| compound | symmetry | functional | result | measured |
|---|---|---|---|---|
| zincblende LiCl | - | r2SCAN meta-GGA | V/N 20.4 Å³/atom | LiCl (Fm-3m): volume 17.00 Å³/atom (diffraction) |
| Pb2SiS4 | P21/c | r2SCAN+rVV10 | calculated smallest direct band-gap energy Eg,dir 2.44 eV | - |
| delafossite CuGaO2 | R-3m | HSE06 hybrid DFT | formation energy from the elements -1.43 eV/atom | - |
| (112)-oriented ZnGaAl2 surface | P4/mmm | r2SCAN+rVV10 | work function φ 4.29 eV | - |